When CaCd8Mg7Se12Te4 (space group P1) is calculated with HSEsol, the calculated band gap is 2.31 eV.

We ran HSE06 hybrid DFT on Cu2SSe2Si (space group Cmc21) and found that its calculated band gap is 1.89 eV.

We ran r2SCAN meta-GGA on Hf36B (hafnium boride) (space group P-3m1) (non-spin-polarized) and found that its calculated band gap is 0.00 eV.

We ran HSE06 hybrid DFT on Na8O18Si7 (space group R-3m) and found that its calculated band gap is 6.54 eV.

We ran r2SCAN meta-GGA on ilmenite-type ZnTiO3 (space group R-3) and found that its calculated band gap is 3.48 eV. As measured, it has a band gap of 3.06 eV.

When CaGeO3 (space group P21/c) is calculated with DD-r2SCANH with spin-orbit coupling, the calculated band gap is 6.91 eV.

We ran DD-r2SCANH with spin-orbit coupling on F5MgSb (space group C2/c) and found that its calculated band gap is 8.20 eV.

When SrCd2Cl6 (strontium cadmium chloride) (space group Pbcn) is calculated with r2SCAN+rVV10, the calculated band gap is 3.79 eV.

We ran HSE06 hybrid DFT on Hf8Zr7WO32 (hafnium zirconium tungsten oxide) (space group P1) and found that its calculated band gap is 2.77 eV.

We ran HSE06 hybrid DFT on LaAgSb2 (space group P4/nmm) and found that its calculated band gap is 0.00 eV. In experiments on it, the band gap is 0 eV (a metal, no gap).

When ScZn2Ge (scandium zinc germanide) (space group P4/mmm) is calculated with r2SCAN+rVV10, the calculated band gap is 0.00 eV.

When Sr2GeSe4 (space group Pnma) is calculated with HSE06 hybrid DFT, the calculated band gap is 2.91 eV. As measured, Sr2GeSe4 (Ama2) has a band gap of 2.0 eV (optical).

We ran r2SCAN meta-GGA on the Zr-Pd-Zn compound Zr3Pd12Zn (space group P4/mmm) and found that its calculated band gap is 0.00 eV.

When the Ti-Ni-Zn compound Ti2Ni3Zn (space group P-3m1) is calculated with r2SCAN meta-GGA, the calculated band gap is 0.00 eV.

We ran GW (G0W0 from r2SCAN) on F5LiSi (space group C2/c) and found that its calculated band gap is 13.56 eV.

When β-NaFeO2-type GeN2Zn is calculated with evGW0, the calculated band gap is 3.67 eV. Measurements on it find a band gap of 3.3 eV (approximate value).